formula & space group & system & method & theoretical bandgap [eV] & expt. \\
\hline
β-NaS & P63/mmc & started as P63/mmc & HSE06@PBE & 2.26 & - \\
ordered CdS0.75Se0.25 & Pmm2 & (001) in-plane biaxial strain of +1.6% & PBEsol0 & 2.16 & - \\
PbTiO3 (lead(II) titanate) & Amm2 & - & PBE0 & 3.75 & - \\
wurtzite beryllium selenide & - & - & GW (G0W0 from PBE) & 4.39 & BeSe (adamantine, F-43m): band gap = 4.3 eV (300 K) \\
Al2PAs & Cm & -0.5% uniaxial strain along [100] & DFT (PBEsol) & 1.32 & - \\
AuAg2Bi2 & Cmce & (100) in-plane biaxial strain of -1.2% & RPBE & 0.00 & - \\
ordered YIn0.5Ga0.5O3 & P-6m2 & - & DFT (PBEsol) & 2.25 & - \\
PbI2 (plumbous iodide) & - & sheet & HSE06@PBE & 3.20 & - \\
K2TaNbO6 & Pm & -2.25% biaxial strain in the (001) plane, other dimensions held & optB88-vdW & 1.82 & unstrained KTa0.5Nb0.5O3 (alloy): band gap = 3.6 eV \\
2H β-gallium monoselenide & - & +3.38% [1-100]/[0001] shear strain & HSE06@PBE & 1.59 & unstrained GaSe (P63/mmc): band gap = 2.0 eV \\
LiMg14BiO16 & P4/mmm & - & DFT (PBEsol) & 2.35 & - \\
zinc-blende AlP & F-43m & - & HSE06@PBE & 2.31 & band gap = 2.52 eV (zincblende, 300 K, indirect) \\
Ca3CTe & Pm-3m & -2.25% uniaxial strain along [001], other dimensions held & TPSS & 0.00 & - \\
AgFeMn2O6 & R3 & - & hybrid DFT (HSE06) & 1.39 & - \\
ordered Si0.75Ge0.25O2 & Pmmm & [100] axis strained by +1.5%, remaining dimensions unchanged & GLLB-SC & 6.29 & - \\
Sb2SeTe2 & R3m & -0.8% biaxial strain in the (0001) plane & DFT-LDA & 0.22 & unstrained Sb2SeTe2 (alloy, R-3m): band gap = 0.42 eV (98 K, FTIR) \\